## orthorhombic YFeO3 in Pnma
PBE+U results
remark: in its own antiferromagnetic order
total magnetic moment per atom: 0.00 Bohr magnetons per atom

## orthorhombic chromium chloride (CrCl2) in #58
r2SCAN+U results
spin magnetic moment of Cr: 3.44 Bohr magnetons
measured: ordered moment 3.68 μB (for Cr, 4.2 K)

## ferroelectric TaLiO3, with r2SCAN cell and atomic positions
G0W0 and the Bethe-Salpeter equation, for the lowest exciton, which may be dark or indirect results
calculated Eg (optical): 5.24 eV
measured: band gap 4.7 eV

## SbSeI in Pnma
PBE0 results
highest Γ phonon frequency (with NAC): 235 cm⁻¹

## C15 Ru2La in #227
r2SCAN+D4 results
length of lattice vector a: 7.660 Å
measured: a = 7.702 Å (cubic Laves phase, MgCu2 type)

## ZnSO4·7H2O in P212121
vdW-DF2 results
enthalpy of formation: -1.07 eV per atom
measured: formation enthalpy -3078.5 kJ/mol for ZnSO4(H2O)7, or -1.1817 eV/atom (goslarite, 298 K)

## C15 Pt2La in #227
BLYP results
length of lattice vector a: 8.028 Å
measured: a = 7.781 Å (diffraction)

## double perovskite WMgBa2O6 in #225
HSEsol results
high-frequency dielectric constant ε∞: 4.10

## rhombohedral cadmium chloride (CdCl2) in #166, lattice parameters and atomic positions from r2SCAN+rVV10
PBEsol-1/2 results
calculated band-gap energy: 5.14 eV
measured: band gap 6.4 eV (single crystal, near-normal-incidence reflectance)

## cubic terbium nitride (TbN) in #225
MS2 results
elastic stiffness constant C33: 350 GPa
elastic stiffness constant C44: 124 GPa
elastic stiffness constant C66: 124 GPa

## B2 AuCs, with r2SCAN cell and atomic positions
r2SCANh results
calculated Eg (direct): 2.19 eV

## 1T-SnSe2 in #164
PBE results
enthalpy of formation: -0.34 eV per atom
measured: formation enthalpy -124.7 kJ/mol (298 K)

## Mn15Si26 in I-42d
rVV10 results
length of lattice vector a: 5.512 Å
length of lattice vector c: 65.314 Å
measured: a = 5.52 Å (Nowotny chimney ladder, tetragonal)

## delafossite InCuO2
B3LYP results
remark: the highest of several in any direction
LO(Γ) frequency: 699 cm⁻¹

## B20 RuGe
OFR2 results
enthalpy of formation: -0.25 eV per atom

## spinel Co2ZnO4
HSE06+D3 results
calculated band-gap energy: 4.06 eV
measured: Co2ZnO4 (Fd-3m): band gap 1.3 eV (film, x-ray photoemission and absorption with optical spectroscopy)